First-principles data

ordered Al0.75In0.25P (space group P-43m, #215) (on the lattice of InGa3P4) was studied in SCAN, where its calculated lowest direct band-gap energy E_dir equals 2.060 eV.
Within DFT (r2SCAN), a sheet of WSeTe (remark: doubtful) is found to have an IP of 5.5 eV.
Fe3NiAs8 (space group P2/m, #10) was studied in DFT (PBE), where its net magnetic moment μ equals 0.1 μB per atom.
alpha-PbF2 (space group Pnma) (+1% biaxial strain in the (010) plane) was studied in DFT (PBEsol), where its maximum distance from Pb to its first-shell neighbors equals 2.627 Å and its strain component in the direction normal to (010) equals -0.787 %.
Within DFT (PBE), antiperovskite Mn3ZnC (no spin) is found to have a density of states N(E) averaged over approximately E_F ± 0.4 eV of 1.630 states/eV per atom and a ΔE vs. FM start of 233.3 meV per Mn atom.
YScGa6N8 (space group C2/m, #12) was studied in r2SCAN+D3(BJ)-ATM (remark: doubtful: the gap is so narrow that the bands may be inverted), where its reciprocal of the direction-averaged inverse hole effective mass equals 0.352 m₀.
Within BLYP, a two-dimensional (2D) nanosheet of PbPSe3 is found to have an IP of 5.6 eV.
V6CoCu (space group P-6m2) was studied in DFT (r2SCAN), where its density of states N(E) averaged over approximately E_F ± 0.2 eV equals 1.236 states/eV per atom, its spin polarization around the Fermi energy equals 21.10 % and its largest local magnetic moment (spin contribution) equals 1.473 Bohr magnetons.
As measured, unstrained InN (P63mc) has a volume of 15.39 Å³/atom (diffraction). Within DFT (PBE), wurtzite InN (-0.75% biaxial strain in the (11-20) plane) is found to have a volume per atom of 16 A^3/atom.
Within DFT (r2SCAN), a two-dimensional (2D) nanosheet of MgSnS2 (+4% uniaxial strain along a shortest lattice vector, other dimensions held) is found to have an electron band mass of 0.31 m₀.
Zr5Al2C3 (space group R-3m) was studied in DFT (PBEsol), where its cell parameter a equals 3.303 Å, its unit-cell edge length c equals 51.47 Å, its density equals 5.596 g/cm3, its avg. NN distance r_NN equals 2.425 Å, its minimum first-shell coordination distance d_min of Zr equals 2.240 Å and its maximum distance from Zr to its first-shell neighbors equals 2.367 Å.
WSi3O8 (space group C2) was studied in HSE06@PBE, where its calculated band gap E_g equals 2.7 eV.
Experimentally, unstrained SnSe2 (trigonal, P-3m1) has a density of 6.01 g/cm³. Within PBE+D3(BJ), 4H-SnSe2 (space group P63mc, #186) (-1.5% biaxial strain in the (0001) plane) is found to have a cell parameter a of 3.781 Å, a unit-cell edge length c of 12.19 Å, a density of 6.089 g/cm3, an avg. NN distance r_NN of 2.716 Å, a minimum first-shell coordination distance d_min of Se of 2.715 Å and a maximum distance from Se to its first-shell neighbors of 2.718 Å.
Within DFT (PBEsol), TaNb2N3 (space group P-6m2, #187) (+1.5% biaxial strain in the (0001) plane) is found to have a volume per atom of 11 A^3/atom.
Within rev-vdW-DF2, ordered Sn0.5Ge0.5Se (space group Pmn21, #31) (+1.2% biaxial strain in the (010) plane) is found to have a total energy per atom referenced to zero strain of 1.672 meV atom⁻¹ and a ⟨σ_∥⟩ (tension positive) of 0.930 GPa.
Within DFT (r2SCAN), ordered PbGe0.5Sn0.5 (space group P3m1, #156) is found to have a density of states N(E) averaged over approximately E_F ± 0.2 eV of 0.556 states/eV per atom.
Within DFT (r2SCAN), HfZr2TiS8 (space group I-42m) is found to have a lowest zone-centre optic mode frequency (negative when imaginary) of -39.22 1/cm.
bct Sn (space group I4/mmm, #139) (-3.6% uniaxial strain along [100]) was studied in WC+SOC, where its density of states N(E) averaged over approximately E_F ± 0.2 eV equals 0.548 states/eV per atom and its average Fermi velocity equals 14.67 10⁵ m/s.
Within PET-MAD-S 1.6 (machine-learned potential), Hf3Ti2NbN6 (space group Amm2, #38) (+3% uniaxial strain along [100]) is found to have a total energy per atom referenced to zero strain of 13.74 meV atom⁻¹ and a uniaxial tensile stress (negative in compression) of 12.79 GPa.
Within PBE0@PBE, HfTeO4 (space group Cmmm) is found to have a calculated band gap E_g of 3.0 eV.
Within RPBE, CrFeO3 (space group R-3, #148) is found to have a net magnetic moment μ of 0.4 μB per atom.
Within DFT-LDA, FeI3O9 (space group P63) (remark: not the ground state; doubtful: it relaxed to a cell whose proportions differ from the given one's by over 8%) is found to have a volume per atom of 13 A^3/atom.
As measured, Ni2In (P63/mmc) has a volume of 13.56 Å³/atom (diffraction). Within WC, hexagonal Ni2In (space group P63/mmc) is found to have a volume per atom of 14 A^3/atom.
Ta2NbN3 (space group P3) (-2.4% uniaxial strain along [11-20]) was studied in DFT (r2SCAN), where its volume per atom equals 11 A^3/atom.